| formula | symmetry | case | experiment | functional | remark | vacuum work function [eV] |
|---|---|---|---|---|---|---|
| (001)-oriented copper surface | - | 5.4 Å film | work function 4.59 eV (fcc, single crystal, (001) face) | GGA-PBEsol | - | 4.77 |
| (11-20)-oriented hexagonal MgLu surface | P-6m2 | 4.9 Å film | - | GGA-PBEsol | - | 3.32 |
| zirconium(III) nitride | - | (10-10) slab, about 8 Å thick, with Ta for the outermost Zr | - | DFT-LDA | - | 4.04 |
| TiMoCo2Si2 | Pmn21 | (100) surface, 7.2 Å film | - | GGA-PBE | - | 4.53 |
| AgAl3 | P-6m2 | (11-20) surface, 7.2 Å film | - | DFT-LDA | - | 4.07 |
| SnGeSe4 | P2/m | sheet, 3 layers | - | rev-vdW-DF2 | - | 5.88 |
| Sn4Se3STe4 | - | atomically thin sheet | - | PBE+D3(BJ) | - | 5.14 |
| (001)-oriented tetragonal lanthanum carbide surface | I4/mmm | 16.3 Å film | - | DFT-LDA | - | 4.37 |
| Ge2SiC | Pmn21 | (100) surface, 4.6 Å film | - | DFT-LDA | doubtful | 4.85 |
| elemental rhodium | - | (111) slab, about 11 Å thick | - | r²SCAN | - | 5.13 |
| (111)-oriented L12 PdCu3 surface | Pm-3m | 10.6 Å film | - | GGA-PBEsol | - | 5.01 |
| iron rhodium | - | (110) slab, about 11 Å thick, with In for the outermost Fe | - | GGA-PBE | - | 4.27 |
| PtPd2Bi3 | R-3c | (11-20) surface, 7.4 Å film | - | GGA-PBEsol | - | 4.34 |
| (111)-oriented palladium surface | - | 6.8 Å film | work function 5.55 eV ((111) face) | GGA-PBE | - | 5.25 |
| (010)-oriented orthorhombic CoCuSi2 surface | Pmc2_1 | 17.0 Å film | - | WC | - | 3.89 |
| NiPt | R-3m | (10-10) surface, 5.4 Å film | - | GGA-PBEsol | - | 5.25 |